| crystal | symmetry | case | theory | remark | result | lab value |
|---|---|---|---|---|---|---|
| IrGe | Pnma | - | r²SCAN | - | bulk elastic modulus 184 GPa | - |
| PrScSb | I4/mmm | - | HSE | - | calculated electronic band gap 0.00 eV | - |
| ordered Cu2Sn0.5Ge0.5Te3 | Cm | uniaxial strain ∥ [010]: +1% | r²SCAN | - | N(E) within ~0.4 eV of E_F 0.190 states/eV per atom; strain energy 0.581 meV atom⁻¹; σ (uniaxial, tension positive) 0.717 GPa | - |
| Ta5Al | C2/m | - | EAM (force field) | doubtful: it relaxed to a cell whose proportions differ from the given one's by over 8% | volume 18.2 Å³ per atom | - |
| ordered H3In0.5Ga0.5NF3 | Cm | (001) in-plane biaxial strain of +1% | GGA-PBEsol | - | strain energy 0.064 meV atom⁻¹; average in-plane stress (tensile positive) 0.555 GPa | - |
| Pt5Ag | P4/mmm | (100) in-plane biaxial strain of -0.8% | HSE | - | calculated electronic band gap 0.00 eV | - |
| CoPt2Cu3 | Pmmm | +1.5% biaxial strain in the (001) plane, other dimensions held | r2SCAN-L | - | N(E) within ~0.2 eV of E_F 0.572 states/eV per atom; spin polarisation of the electronic states near the Fermi level -36.82 %; largest atomic spin magnetic moment 1.962 Bohr magnetons | - |
| 21R-SiC | R3m | -3% uniaxial strain along [1-100], other dimensions held | GGA-PBEsol | - | strain energy 14.98 meV atom⁻¹; σ (uniaxial, tension positive) -15.65 GPa | - |
| Ti3Pt3Ge2Si | Imm2 | (001) in-plane biaxial strain of +0.8% | GGA-PBEsol | - | harmonic mean of the directional hole effective masses 0.730 mₑ; strain energy 1.274 meV atom⁻¹; average in-plane stress (tensile positive) 1.580 GPa | - |
| TiGeO4 | I-4m2 | - | r²SCAN | - | volume 11.0 Å³ per atom | - |
| CoAg7 | Fm-3m | - | PET-OMat-S (machine-learned potential) | not the ground state | isotropic shear modulus μ (Hill approximation) 24.43 GPa; E_Hill 67.24 GPa; elastic constant C11 106.9 GPa; elastic constant C12 82.50 GPa; elastic constant C44 38.76 GPa; Hill-averaged Poisson ratio 0.376 | - |
| MoS2 (molybdenum(IV) sulfide) | R-3m | - | LDA | - | N(E) within ~0.2 eV of E_F 0.431 states/eV per atom; ⟨v_F⟩ 3.859 10⁵ m/s | - |
| CuPd5Cd2 | I4/mmm | - | r²SCAN | - | ρ 10.89 g cm⁻³; mean nearest-neighbour distance 2.762 Å; a-axis length 5.842 Å; cell length c 7.334 Å; Cu-site bond length averaged over the 12 nearest neighbours 2.815 Å | - |
| CsYMnCl6 | P-31m | - | BEEF-vdW | - | total magnetic moment per atom 0.56 μ_B/atom | - |
| ZnInAsSe | R3m | +3% biaxial strain in the (0001) plane | GGA-PBEsol | - | volume 26.6 Å³ per atom | - |
| ringwoodite (dimagnesium silicate) | - | - | GGA-PBEsol | - | volume 9.4 Å³ per atom | volume = 9.36 Å³/atom (diffraction) |